When LaAu3SiAl (space group P2/m) is calculated with PET-OMat-S (machine-learned potential) (remark: without LO-TO splitting), the top optical phonon is 327 cm-1.

When ordered Sn0.5625Si0.4375 (space group Cm) is calculated with LDA, the volume is 26.6 Å³/atom.

When W2In2PSi (space group Amm2) is calculated with LDA, the density of states within about 0.2 eV of the Fermi level is 0.463 states/eV per atom.

When Ni6TlAlN2 (space group P4/mmm) (+1.5% biaxial strain in the (001) plane) is calculated with PBEsol, the density of states within about 0.2 eV of the Fermi level is 0.561 states/eV per atom, the energy relative to the unstrained cell is 4.574 meV/atom and the mean in-plane stress, positive in tension is 4.479 GPa.

When Ti3Mo3Al2C4 (space group P-3m1) is calculated with LAK, the density of states within about 0.4 eV of the Fermi level is 0.352 states/eV per atom.

When ordered GaP0.5As0.5 (space group Pmn21) is calculated with revPBE+D3(BJ), the hole mass (harmonic mean over directions) is 0.186 m_e.

When BaSnZr2O6 (space group P4/mmm) is calculated with HSE06@PBE, the computed band gap is 4.29 eV.

Measurements on TaRu (Pm-3m) find a volume of 16.19 Å³/atom (diffraction). When B2 TaRu (space group Pm-3m) is calculated with PBE, the volume is 16.0 Å³/atom.

When MgHgZnTe3 (space group Imm2) is calculated with PBEsol, the energy of formation is -0.45 eV/atom.

When AlPO4 (phase not stated) is measured, the optical gap is 8.1 eV. We ran PBE0@PBE on berlinite (AlPO4) (space group P3221) and found that its computed band gap is 8.39 eV.

We ran rev-vdW-DF2 on Si3C2Sn (space group P3m1) (at 8 GPa) and found that its lattice constant a is 3.029 Å, its lattice constant c is 10.35 Å, its density is 4.582 g/cm³, its mean distance to the nearest neighbour is 2.004 Å, its shortest distance from C to its first shell of neighbours is 1.842 Å and its longest distance from C to its first shell of neighbours is 1.898 Å.

When MnFe2CoGe2 (space group P3m1) is calculated with SevenNet-l3i5 (machine-learned potential), the volume is 11.9 Å³/atom.

We ran r2SCAN on Cu and found that its density of states within about 0.2 eV of the Fermi level is 0.290 states/eV per atom and its mean Fermi velocity is 11.41 10⁵ m/s.

We ran optB86b-vdW on W2Se3Te (space group P-6m2) (P3m1 order with 15% unlike pairs) (remark: doubtful: it includes the strain energy of another functional's geometry) and found that its energy relative to the P-3m1 order with 20% unlike pairs is -0.113 meV/atom.

We ran PBE on AuCuSn8 (space group C222) (-1% uniaxial strain along [100]) and found that its density of states within about 0.2 eV of the Fermi level is 0.436 states/eV per atom.

We ran PBEsol on RuAl2 (space group I4/mmm) (-1% uniaxial strain along [100]) (remark: without LO-TO splitting) and found that its top optical phonon is 452 cm-1.